Computed values

orthorhombic NiSO4 in No. 63
functional: r2SCAN meta-GGA
maximum on-site magnetic moment: 1.68 μB
saturation magnetization: 0.00 T
FM stabilisation energy against the most favourable competing order: -16 meV per magnetic atom
observed: ordered moment 2.1 μB (CrVO4 type, for Ni, neutron diffraction)

orthorhombic lutetium iron oxide LuFeO3 in No. 63
functional: r2SCAN+U
maximum on-site magnetic moment: 3.94 μB
saturation magnetization: 0.00 T
FM stabilisation energy against the most favourable competing order: -59 meV per magnetic atom
observed: LuFeO3 (P63cm): ordered moment 2.84 μB (for Fe, at 6 K, by neutron diffraction, on a bulk sol-gel sample); LuFeO3 (Pnma): saturation magnetisation 0.0119 T (orthoferrite, weak net moment)

rhombohedral calcium lead iodide CaPb2I6 in No. 148
functional: vdW-DF-cx
ΔH_f: -1.0 eV atom⁻¹

nevskite (BiSe) in P-3m1
functional: DFT (PBE)
ΔH_f: -0.3 eV atom⁻¹
observed: formation enthalpy -48.1 kJ/mol, or -0.249 eV/atom (298.15 K, direct synthesis calorimetry)

monoclinic ordered BiGa0.5Al0.5O3 in No. 8
functional: r2SCAN+rVV10
atomic volume: 12 Å3/atom

triclinic KMg2(CO3)2(HCO3)·2H2O in No. 1
functional: PBE0
ΔH_f: -1.6 eV atom⁻¹

orthorhombic intermetallic HoIrAl in No. 62
functional: DFT (PBE)
mass per unit volume: 11.13 g/cm3
decomposition energy ΔE_d (compound minus competing phases): -107 meV per atom
DOS at E_F: 0.58 per eV per atom

rhombohedral ordered K0.5Na0.5NO3 in No. 146, spin polarization neglected
functional: r2SCANh
calculated electronic band gap: 4.6 eV

tetragonal intermetallic TiCoBe3 in No. 123
functional: r2SCAN meta-GGA
magnetic moment per atom: 0.0 μ_B/atom

orthorhombic magnesium manganese phosphide Mg2MnP2 in No. 43
functional: r2SCAN meta-GGA
ΔH_f: -0.6 eV atom⁻¹

rhombohedral AlGe2TaO6 in No. 146
functional: r2SCAN meta-GGA
bulk elastic modulus: 38 GPa

cubic cesium silver iridium fluoride Cs2AgIrF6 in No. 225
functional: HSE06 hybrid DFT
calculated electronic band gap: 3.6 eV

CeFeAu6 in Fm-3m
functional: DFT (PBE)
ΔH_f: 0.0 eV atom⁻¹

tetragonal CrSBr in No. 109
functional: DFT (PBE)
ΔH_f: -0.7 eV atom⁻¹

monoclinic magnesium manganese iron oxide Mg2Mn3Fe7O16 in No. 6
functional: r2SCAN+U
calculated electronic band gap: 0.5 eV

trigonal calcium manganese phosphide CaMn2P2 in No. 164
functional: r2SCAN meta-GGA
calculated electronic band gap: 0.1 eV